First-principles data

Experimentally, Ba2BiTaO6 (R-3) has a band gap of 3.2 eV (film, 40 nm, optical absorption). We ran DFT-HSE06 on Ge on the Ta site (GeTa) in monoclinic Ba<sub>2</sub>BiTaO<sub>6</sub> (site fraction 1/4) and found that its computed largest eigenvalue gap in the neighborhood of the Fermi level is 2.728 eV, its computed HOMO-LUMO gap is 0.000 eV and its maximum site-projected spin moment is 0.060 μB. We ran DFT-PBEsol on the (100) face of ordered Cs0.5Rb0.5SbS2 [#5] (15.8 Å thick layer) and found that its ionisation energy is 4.2 eV. When a neutral missing N atom (VN) (next to 4 Hf and 2 Ti) in HfZrTi<sub>2</sub>N<sub>4</sub> [P4/mmm] (32-atom host supercell, chemical potentials taken from the elemental phases) is calculated with SevenNet-0 (machine-learned potential), the ΔE<sub>f</sub> is 3.5 eV. We ran v2-sregTM on a neutral missing Pd atom (VPd) in CsPdTe [C2/m] (supercell size: 36 atoms) and found that its electronic DOS in a window of about ±0.4 eV centered on the Fermi energy is 0.431 states/eV per atom. We ran DFT-HSE06 on a neutral missing W atom (VW) (site 5 of 5) in W<sub>5</sub>CrN<sub>6</sub> [P3m1] (supercell size: 48 atoms) (remark: doubtful) and found that its total spin magnetic moment of the cell is 7.527 μB. When Ti<sub>5</sub>Co [P6<sub>3</sub>/mmc] is calculated with PBEsol+DMFT, the largest persistent d-electron local moment in the paramagnet is 0.178 μB, the instantaneous d-shell moment (maximum over sites) is 1.677 μB and the quasiparticle mass renormalization is 1.211. When D022 titanium trialuminide [I4/mmm] is calculated with optB88-vdW, the electronic DOS in a window of about ±0.4 eV centered on the Fermi energy is 0.479 states/eV per atom. We ran WC on the (10-10) surface of HfZr2C3 [P-3m1] (5.7 Å film) and found that its electronic DOS in a window of about ±0.2 eV centered on the Fermi energy is 0.584 states/eV per atom. When a neutral missing Cr atom (VCr) in Cu<sub>4</sub>CrSe<sub>4</sub> [I-42m] (supercell size: 36 atoms) is calculated with DFT-HSE06, the total spin magnetic moment of the cell is 5.642 μB and the maximum site-projected spin moment is 3.156 μB. When ZrTi<sub>3</sub>NbN<sub>5</sub> [R3m] is calculated with DFT-r2SCAN, the electronic DOS in a window of about ±0.4 eV centered on the Fermi energy is 0.405 states/eV per atom. When a neutral Pd vacancy in Na2PdO3 [C2/m] (36-atom cell, from the pure elements) is calculated with DFT-PBEsol, the ΔE<sub>f</sub> is 5.6 eV. We ran DFT-r2SCAN on ScZnSn [Pnma] and found that its unit-cell parameter a is 6.797 angstrom, its lattice parameter b is 4.298 angstrom, its unit-cell parameter c is 8.278 angstrom, its density is 6.291 g/cc, its avg. NN distance r<sub>NN</sub> is 2.771 angstrom and its closest atom–atom distance is 2.640 angstrom.